Calculated properties

Calculations on orthorhombic Y₃BiO₄Se₂ [#38] (ε_biax = +0.5% in the (010) plane) with revPBE (remark: doubtful: the k-points may have missed a band edge, or a crossing of bands) yield a hole mass (harmonic mean over directions) of 0.730 m_e.

Calculations on trigonal TaSSe [#156] with PBE+D3(BJ) yield a volume of 20 Å³ per atom.

Calculations on cubic ordered Ba₀.₅Sr₀.₅Hf₀.₅Zr₀.₅O₃ [#216] (at the lattice parameters of BaSrHfTiO₆) with PBE yield a theoretical smallest direct gap of 3.625 eV.

With PBEsol, we obtain for orthorhombic ordered Zn₃Sn₀.₅Ge₀.₅ [#25] an energy of formation of 0.1 eV per atom.

Calculations on cubic zirconium ruthenium carbide (ZrRu₃C) [#221] (at 6 gigapascals) with PBE (remark: without LO-TO splitting) yield a top optical phonon of 559 cm⁻¹.

Calculations on tetragonal zinc tin oxide (ZnSnO₂) [#99] with PBE+D3(BJ) yield a density of 5.358 g/cm³, a mean distance to the nearest neighbour of 2.073 Å, a lattice constant a of 3.883 Å and a mean distance from the Zn site to its 4 nearest neighbours of 2.019 Å.

With PBE, we obtain for hcp Cd [#194] (ε_biax = +2% in the (0001) plane) (remark: without LO-TO splitting) a top optical phonon of 94 cm⁻¹.

Calculations on tetragonal cesium strontium vanadium oxide (Cs₂SrV₄O₁₂) [#123] (uniaxial strain ∥ [001]: +3%) with PW91 yield a theoretical band gap of 2.6 eV.

Calculations on cubic V-Zn compound VZn₃ [#221] with WC (remark: without LO-TO splitting) yield a top optical phonon of 300 cm⁻¹.

Calculations on half-Heusler MgCuSb with PBE+D3 yield an energy of formation of -0.3 eV per atom.

Calculations on orthorhombic manganese iron vanadium oxide (MnFe₂V₂O₈) [#64] with PBE+U yield a lattice constant a of 6.267 Å, a lattice constant b of 11.90 Å and a lattice constant c of 8.483 Å.

Calculations on beta-Hg2MoO4 [P21/c] (+0.8% uniaxial strain along [001]) with r²SCAN+D3(BJ) yield a hole mass (harmonic mean over directions) of 0.858 m_e, an energy relative to the unstrained cell of 0.072 meV/atom and a uniaxial stress, positive in tension of 0.171 GPa.

With r²SCAN+rVV10, we obtain for a two-dimensional structure of NbMoSe₂Te₂ (biaxial in-plane strain ε = -3%) a density of states within about 0.2 eV of the Fermi level of 0.358 states/eV per atom.

Calculations on a two-dimensional structure of HfSeTe with PBEsol yield a density of states within about 0.2 eV of the Fermi level of 0.242 states/eV per atom.

With PBE+D3(BJ), we obtain for monoclinic AlB₂N₃ [#8] a lattice constant a of 13.19 Å, a lattice constant b of 2.640 Å, a lattice constant c of 7.636 Å, a density of 2.696 g/cm³, a mean distance to the nearest neighbour of 1.551 Å and a β of the conventional cell of 122.9 °.

Calculations on rhombohedral ordered Hf₀.₄Zr₀.₆C [#166] with PBEsol yield a volume of 13 Å³ per atom.

Calculations on orthorhombic RbBF₄ [#63] with SevenNet-0+D3(BJ) (machine-learned potential) (remark: without LO-TO splitting) yield a top optical phonon of 1010 cm⁻¹.

Calculations on rhombohedral Ba-Ag-Ga compound BaAg₂Ga [#166] with PBE+D4 yield a theoretical band gap of 0.0 eV.

Calculations on a two-dimensional structure of titanium selenide (TiSe₂) with PBE yield a density of states within about 0.2 eV of the Fermi level of 0.275 states/eV per atom.

In experiments on unstrained TiO2 (anatase, I41/amd), the electron mass is 1 m_e (approximate). With LDA, we obtain for alpha-PbO2-type TiO₂ (uniaxial strain ∥ [001]: -0.5%) a mean electron mass of 1.93 electron masses.

Calculations on HfTa2NbO8 [Imm2] (-0.8% biaxial strain in the (100) plane) with r2SCAN yield a lattice constant a of 6.833 Å, a lattice constant b of 6.883 Å, a lattice constant c of 6.040 Å, a density of 8.900 g/cm³, a mean distance to the nearest neighbour of 2.005 Å and a shortest distance from Nb to its first shell of neighbours of 2.011 Å.

With PBEsol, we obtain for GaAlP2 [R3m] (on the lattice of GaAlAs2) (remark: without LO-TO splitting) a top optical phonon of 376 cm⁻¹.

Calculations on trigonal tantalum niobium nitride (TaNb₂N₃) [#164] with PBE yield a volume of 11 Å³ per atom.

With AM05, we obtain for Zr2TiVSi4 [Pmm2] a theoretical band gap of 0.0 eV.

With LDA, we obtain for MnFePtNi [Cmmm] (at 4.5 GPa) (remark: doubtful) a net moment of 0.8 μB per atom.

Experimentally, PdCu3 (P4mm) has a volume of 12.61 Å³/atom (diffraction). With MEAM (force field), we obtain for one-dimensional long-period superstructure PdCu3 [P4/mmm] a volume of 12 Å³ per atom.

With PBE, we obtain for tetragonal manganese silicide (MnSi₂) [#140] a density of states within about 0.2 eV of the Fermi level of 0.603 states/eV per atom.

Experimentally, HfO2 (phase not stated) has a band gap of 5.6 eV (approximate, gate dielectric). With PBEsol, we obtain for o-HfO₂ [#29] (at 9 gigapascals) a theoretical band gap of 4.5 eV.

Calculations on a two-dimensional structure of HfNI (biaxial in-plane strain ε = -2%) with PBEsol yield an ionization potential of 4.7 eV.

With PET-OMat-S+D3(BJ) (machine-learned potential), we obtain for HgZnTe2 [P-4m2] (-1.5% uniaxial strain along [110]) a lowest optical phonon at the zone centre (negative if imaginary) of 27.05 cm⁻¹.

Calculations on cubic palladium silicide (Pd₂Si) [#225] (ε_biax = +0.5% in the (001) plane) with PET-OMat-S (machine-learned potential) yield a lowest optical phonon at the zone centre (negative if imaginary) of 180.3 cm⁻¹.

Calculations on trigonal ordered Cd₀.₅Zn₀.₅O [#156] (ε_biax = +0.5% in the (0001) plane) with HSEsol yield a theoretical smallest direct gap of 1.336 eV.